How well do first-principles methods describe CsC6O3NH4 (P21/c)?

Volume. Calculations give 12.08 Å³/atom with r²SCAN+rVV10 and 12.84 Å³/atom with r²SCAN. Measurements give 12.73 Å³/atom (296 K, diffraction).